When cobalt (Co) in Fm-3m, #225 is calculated with GGA-PBEsol, the bulk modulus is 248 GPa. In the lab, Co (Fm-3m) shows a bulk modulus of 187 GPa (fcc).
We ran DFT-LDA on Ti2Pt2SSe7 in P3m1 (remark: doubtful: it includes the strain energy of another functional's geometry) and found that its formation energy from the elements is -0.77 eV per atom.
We ran GGA-PBE on Mg2STe in P3m1, #156 (biaxially strained by +1.2% in the (11-20) plane) and found that its unit-cell edge length a is 4.343 Å, its unit-cell parameter c is 7.103 Å, its ρ is 3.016 g/cm^3, its nearest-neighbor distance averaged over all atoms is 2.564 Å, its shortest Te–X distance (X in the first shell) is 2.746 Å and its d_max from Te to its first coordination shell is 2.840 Å.
When MoSSe in P-3m1, #164 (uniaxial [0001] strain of +1.5%) is calculated with PBE+D3(BJ) (remark: without LO-TO splitting), the ω_max(Γ) is 439 cm-1. Experiment gives MoSSe (P3m1) a highest zone-centre phonon of 442 cm⁻¹ (film, 1 layer, 10 K, Raman).
We ran EAM (force field) on CoPd in P3m1, #156 (uniaxial [1-100] strain of +0.75%) and found that its mean atomic volume is 13.2 A^3/atom.
We ran DFT-LDA on Ga2PAs in Pm, #6 (Pm ordering, 56% unlike pairs) and found that its mean atomic volume is 20.8 A^3/atom.
When Cs2PdI6 in I4/mmm, #139 is calculated with HSE03, the calculated Eg (direct) is 1.351 eV.
When NiAs-type NiBi in P63/mmc (+2% uniaxial strain along [0001], other dimensions held) is calculated with r²SCAN (remark: without LO-TO splitting), the ω_max(Γ) is 190 cm-1.